Simulation summary

Task: estimate the SevenNet-0 (machine-learned potential) result for Al1 In1 N7 Sc4 Y1 (Cm).
Answer: transverse speed of sound in a polycrystal 4.414 km/s and elastic Debye temperature 643.9 K

Task: estimate the GGA-PBEsol result for the neutral Cd self-interstitial in Cd4 S1 Se1 Te2 (R3m) (32 atoms per supercell) (remark: doubtful).
Answer: net spin moment of the cell 0.197 μB and largest spin moment on one atom 0.041 μB

Task: estimate the GGA-PBE result for the (11-20) Si5 Sn1 surface (P3m1) (H-passivated thin film, t = 4.0 Å).
Answer: distance between the film's outermost nuclei other than H 2.178 Å and shortest distance between two atoms other than H 2.350 Å

In experiments on SiO2 (P42/mnm), the optical gap is 8.75 eV (single crystal, 290 K, optical absorption threshold).
Q: What does HSE06@PBE give for orthorhombic tridymite (SiO2) (C222_1)?
A: The theoretical smallest direct gap is 7.293 eV.